crystal & symmetry & case & expt. & theory & remark & result \\
\hline
magnesium iron fluoride MgFeF$_4$ & Cmmm & -0.75% strain applied along the [001] axis & - & DFT (PBEsol) & - & net magnetization 0.67 μB per atom \\
Al3Ir & P63/mmc & - & - & PET-OMAD-S (machine-learned potential) & - & wavenumber of the lowest-lying optical phonon at the Brillouin zone centre (negative if imaginary) 123.5 cm^-1 \\
MgInAlO4 & R3m & +1% uniaxial strain along [0001] & - & SevenNet-l3i5 (machine-learned potential) & - & volume per atom 11.6 Å3/atom \\
B$_3$N$_2$P & Cm & - & - & rev-vdW-DF2 & - & wavenumber of the lowest-lying optical phonon at the Brillouin zone centre (negative if imaginary) 301.1 cm^-1 \\
CuAl2 & I4/mmm & +2.4% biaxial strain in the (001) plane & - & r2SCAN meta-GGA & - & DOS within ~0.2 eV of E$_F$ 0.354 states/eV per atom; average v$_F$ 11.27 10⁵ m/s; strain energy 8.957 meV/atom; mean in-plane stress σ$_∥$ (positive = tensile) 4.269 GPa \\
manganese zinc oxide MnZnO$_2$ & P3m1 & - & - & rigid-ion Morse (force field) & - & wavenumber of the lowest-lying optical phonon at the Brillouin zone centre (negative if imaginary) 103.4 cm^-1 \\
Al2O3 & Pna21 & +3% shear strain between [001] and [010] & unstrained Al2O3 (phase not stated): band gap 8.8 eV (direct) & DFT (PBE) & - & calculated VBM–CBM gap 4.82 eV \\
ordered Hf$_{0.25}$Zr$_{0.75}$O$_2$ & Amm2 & (001) in-plane biaxial strain of -0.75% & - & DFT-LDA & doubtful: it includes the strain energy of another functional's geometry & strain energy -9.546 meV/atom \\
CaSO$_4$ (calcium sulfate) & F$\bar{4}$3m & - & CaSO4 (Cmcm): volume 12.72 Å³/atom (diffraction) & PET-MAD-S 1.6 (machine-learned potential) & - & volume per atom 25.4 Å3/atom \\
Ru$_2$CoSn intermetallic & P4$_2$/mmc & - & - & r2SCAN meta-GGA & doubtful: it includes the strain energy of another functional's geometry & ΔH$_f$ 0.13 eV per atom \\
InAgNF & P3m1 & - & - & PBE+D3(BJ) & - & volume per atom 17.9 Å3/atom \\
LaAlO$_3$ (lanthanum aluminate) & Imma & shear strain of +2.25% between the [100] and [010] directions & - & AM05 & - & strain energy 2.022 meV/atom; shear stress 2.938 GPa \\